compound  space group  system  experiment  method  computed energy gap [eV]
Y2AuCu  No. 26  -  -  HSEsol  0.00
InTi4NiSe8  No. 216  on the lattice of InCr4NiSe8  -  hybrid DFT (HSE06)  0.00
In3Ga2P2Sb3  No. 160  -  -  DFT (r2SCAN)  0.00
α-sodium cobalt oxide  -  +0.5% uniaxial strain along [1-100]  -  DFT (PBEsol)  0.80
Nb3Ru  No. 63  +3% biaxial strain in the (001) plane  -  DFT (PBEsol)  0.00
In3Ga2As5  C2  -1.2% biaxial strain in the (100) plane  -  DFT (PBEsol)  0.00
η-TiNi3  P63/mmc  -  -  hybrid DFT (HSE06)  0.00
ordered Sc2S0.5Te2.5  No. 12  -  -  DFT (PBEsol)  0.00
CaPbSn2O6  No. 25  -  -  hybrid DFT (HSE06)  3.01
NbMo2S3Se3  No. 156  +0.5% uniaxial strain along [1-100]  -  HSE06+D3(BJ)  0.00
Ru6PtPd  No. 225  -  -  DFT-LDA  0.00
ZnWN2  No. 186  at 10 GPa  -  hybrid DFT (HSE06)  0.50
ilmenite cadmium titanium oxide  -  at 8 GPa  CdTiO3 (R-3): band gap 4.03 eV (film, 174.85 nm, UV-Vis transmission)  mBJ  4.31
Mg4Nb2O9  No. 143  -  -  HSEsol  3.79
Ti4ZrSiN2  No. 187  -  -  r2SCAN+SOC  0.00
Cd3ZnS2Te2  No. 6  -  -  hybrid DFT (HSE06)  1.12
ZrMoWO8  No. 8  +0.75% uniaxial strain along [010]  -  GW (G₀W₀@HSE06)  5.04
Sc2Ti3N4  No. 164  on the lattice of Sc2Zr3N4  -  DFT (r2SCAN)  0.00
Sn2Cr3S8  No. 12  on the lattice of Sn2Cr3Se8  -  hybrid DFT (HSE06)  0.00
C12H8O2S  C2/c  -  -  B3PW91  4.23
YInIr2O7  No. 74  -  -  hybrid DFT (HSE06)  0.00
barium cuprate  No. 65  +1.6% uniaxial strain along [010]  -  PBEsol+DMFT  1.70
Ta11Cr  Cmmm  +1.6% biaxial strain in the (100) plane  -  DFT (r2SCAN)  0.00
molybdenum diphosphide  No. 36  at 6 GPa  MoP2 (orthorhombic Cmc21) at ambient pressure: band gap 0 eV (metallic, no gap)  DFT-LDA  0.00